Simulation summary

crystal  symmetry  case  experiment  functional  remark  result
cubic MgCa2Ba  Fm-3m, no. 225  -  -  SCAN  -  formation energy per atom 0.03 eV per atom
rhombohedral InScN2  R-3m, no. 166  -  -  GGA-PBEsol  -  average electron effective mass 0.69 m₀
VFeCoGa  F-43m  -1.6% biaxial strain in the (001) plane  -  PBEsol+DMFT  -  largest long-lived d-shell local moment in the paramagnetic state 0.554 Bohr magnetons; largest instantaneous d-electron local moment 1.787 Bohr magnetons; quasiparticle mass enhancement 1/Z 1.781
In2Al2SbAs3  P-4m2  +1.5% uniaxial strain along [001], other dimensions held  -  SCAN0  -  calculated bandgap energy 1.76 eV
In3Al2P3As2  Imm2  -1% biaxial strain in the (001) plane  -  GFN1-xTB (tight binding)  -  volume per atom 24.4 Å³/atom
NaCl-type gallium(III) nitride  -  +4.5% (110) biaxial strain  unstrained GaN (P63mc): volume 11.52 Å³/atom (diffraction)  HSE06 hybrid DFT  -  volume per atom 10.0 Å³/atom
MAX-phase GaSc2C  -  -  -  SevenNet-0 (machine-learned potential)  -  formation energy per atom -0.59 eV per atom
cubic PtCo3N  Pm-3m, no. 221  +2% biaxial strain in (001), no Poisson relaxation  -  r2SCAN meta-GGA  without LO-TO splitting  maximum zone-center phonon frequency (no LO-TO splitting) 612 1/cm
BaPdZn2  R-3m  -  -  r2SCAN meta-GGA  -  a-axis length 4.420 angstrom; c lattice constant 17.11 angstrom; theoretical density 6.447 g/cm³; avg. NN distance rNN 2.767 angstrom; minimum first-shell distance around Ba 3.298 angstrom; distance from Ba to its farthest first-shell neighbor 3.826 angstrom
Hf3SiC  Pm-3m  -  -  GGA-PBEsol  -  formation energy per atom -0.45 eV per atom
orthorhombic AgYSSe  Cmm2, no. 35  uniaxial strain ∥ [010]: +1.5%  -  r2SCANh  -  calculated lowest direct band-gap energy E_dir 1.878 eV
orthorhombic AlSc3N4  Cmmm, no. 65  -  -  r2SCAN meta-GGA  -  distance from Sc to its farthest first-shell neighbor 2.264 angstrom
tetragonal CdCa4Ba  P4/mmm, no. 123  -3% (001) biaxial strain  -  GGA-PBEsol  -  DOS near EF (about ±0.2 eV) 1.327 states/eV per atom; avg. in-plane stress (+ = tension) -0.728 GPa
Sc3Ga2N5  R-3m  -  -  HSE06 hybrid DFT  -  calculated lowest direct band-gap energy E_dir 2.790 eV
rhombohedral Rh5Mg  R32, no. 155  at 6 gigapascals  -  r2SCAN+D3(BJ)  -  volume per atom 13.5 Å³/atom
trigonal Bi2Ni2LaMg  P-3m1, no. 164  -  -  GGA-PBEsol  -  elastic tensor component C33 102.6 GPa; elastic tensor component C44 29.23 GPa; Poisson's ratio (Hill) 0.338; speed of sound (longitudinal, polycrystalline) 3.663 km s⁻¹; transverse sound velocity vt of the polycrystalline aggregate 1.814 km s⁻¹; θD from the mean sound velocity 219.9 K